{"compound": "NaCl-type thallium bromide", "system": "+2.4% axial strain along [001] at fixed cross-section", "method": "PBEsol", "mean distance to the nearest neighbour [Å]": 3.280, "shortest distance from Tl to its first shell of neighbours [Å]": 3.280, "longest distance from Tl to its first shell of neighbours [Å]": 3.358}
{"compound": "PbCdSSe", "space_group": "P3m1, #156", "method": "HSEsol", "calculated smallest direct gap [eV]": 2.317}
{"compound": "Ca7La", "space_group": "P-6m2", "system": "-2% biaxial strain in the (0001) plane", "method": "r2SCAN", "strain normal to the (0001) plane [%]": 0.503}
{"compound": "AlBN2", "space_group": "Amm2, #38", "system": "at a pressure of 2 GPa", "method": "PBE+D3(BJ)", "longest distance from B to its first shell of neighbours [Å]": 1.581, "change in volume [%]": -4.517}
{"compound": "Co3Ge2S2", "space_group": "R-3m, #166", "system": "under uniaxial strain of +1.2% in the [0001] direction", "method": "PBEsol", "mean transverse strain [%]": -0.352}
{"compound": "Bi5SbSe2Te7", "space_group": "P3m1", "system": "+0.5% biaxial strain in the (0001) plane", "method": "PBEsol+D3(BJ)", "remark": "doubtful: the gap is so narrow that the bands may be crossed or inverted", "calculated band gap [eV]": 0.12}
{"compound": "GeGaSbS4", "space_group": "I-4m2, #119", "method": "PBE", "density of states within about 0.2 eV of the Fermi level [states/eV per atom]": 0.195}
{"compound": "AuIn3", "space_group": "C2/m, #12", "system": "ε_biax = -1.5% in the (001) plane", "method": "PBEsol", "density of states within about 0.2 eV of the Fermi level [states/eV per atom]": 0.397, "mean in-plane stress, positive in tension [GPa]": -0.743}
{"compound": "Lu2RhCoC2", "space_group": "Pmmm, #47", "system": "ε_biax = +1.5% in the (100) plane", "method": "PBEsol", "volume [Å³/atom]": 14.7}
{"compound": "Zn2SSe", "space_group": "P3m1, #156", "system": "at a pressure of 1 GPa", "method": "Stillinger-Weber (force field)", "remark": "without LO-TO splitting", "highest zone-center phonon frequency [cm-1]": 464}
{"compound": "InGa2N3", "space_group": "I-4m2, #119", "method": "PBE0@PBE", "calculated smallest direct gap [eV]": 2.424}
{"compound": "alpha-sodium disulfide", "expt.": "NaS (R-3m): volume = 26.23 Å³/atom (diffraction)", "method": "WC", "volume [Å³/atom]": 22.5}